Calculated properties

Mg3Zn2S5 in Immm; DFT-PBE; volume: 17.6 Å³ per atom
Mn$_{3}$Ru$_{3}$In$_{2}$C$_{2}$ in P4mm; MACE-MPA-0 (machine-learned potential); lowest optical phonon at the zone centre (negative if imaginary): 74.07 cm⁻¹
NaMnAs in P4/nmm; DFT-PBE; volume: 19.9 Å³ per atom [measured: volume 20.87 Å³/atom (diffraction)]
ordered Mg$_{0.25}$Zn$_{0.75}$O in Pmm2, +1.6% axial strain in the [100] direction; DFT-r2SCAN; computed band gap: 1.74 eV [measured: Mg0.25Zn0.75O (alloy, P63mc): band gap 3.83 eV (film, optical absorption)]